{"compound": "AlCo4Ti5", "space_group": "P4/mmm", "system": "-3% equibiaxial strain in (110), other strain components zero", "method": "GGA-PBEsol", "remark": "doubtful", "N(E) within ~0.2 eV of EF [states/eV per atom]": 1.081, "spin polarisation near the Fermi level [%]": 5.79, "strain-induced change in total energy [meV per atom]": 30.63}
{"compound": "Sc2Zn", "space_group": "I4/mmm", "system": "at the lattice parameters of Sc2Ag", "method": "r²SCAN", "N(E) within ~0.2 eV of EF [states/eV per atom]": 1.279, "average electron speed at the Fermi level [10⁵ m/s]": 2.063}
{"compound": "Si2Ta", "space_group": "C2/m", "system": "under uniaxial strain of -3% in the [001] direction, other dimensions fixed", "method": "PET-OMAD-S (machine-learned potential)", "strain-induced change in total energy [meV per atom]": 11.04, "stress along the uniaxial loading direction (positive for tension) [GPa]": -7.546}
{"compound": "Ag2VZn5", "space_group": "I4/mmm", "system": "at the lattice parameters of VAu5Ag2", "method": "HSEsol", "net magnetic moment μ [Bohr magnetons per atom]": 0.23}
{"compound": "ε-Bi2O3", "system": "under biaxial strain of -2.4% in the (001) plane", "method": "CHGNet 0.3.0 (machine-learned potential)", "remark": "doubtful: it relaxed to a cell whose proportions differ from the given one's by over 8%", "mean atomic volume [Å³ per atom]": 19.3, "observed": "unstrained Bi2O3 (Pccn): volume = 17.62 Å³/atom (293 K, diffraction)"}
{"compound": "InLaNiPd3", "space_group": "R3m", "method": "GGA-PBEsol", "calculated density [g cm⁻³]": 10.01, "mean nearest-neighbour distance [Å]": 2.725, "a-axis lattice constant [Å]": 5.382, "unit cell dimension c [Å]": 12.53, "mean distance between the lanthanum site and the 16 closest atoms [Å]": 3.140}
{"compound": "MnPt7", "space_group": "Cmmm", "method": "PET-OMat-S (machine-learned potential)", "remark": "without LO-TO splitting", "top zone-centre optical mode [cm-1]": 201}
{"compound": "WNi8", "space_group": "I4/mmm", "method": "GGA-PBEsol", "N(E) within ~0.2 eV of EF [states/eV per atom]": 1.216, "isotropic shear modulus μ (Hill approximation) [GPa]": 103.4, "E_Hill [GPa]": 272.4, "elastic modulus C11 [GPa]": 420.2, "elastic modulus C12 [GPa]": 116.4, "elastic modulus C13 [GPa]": 208.2}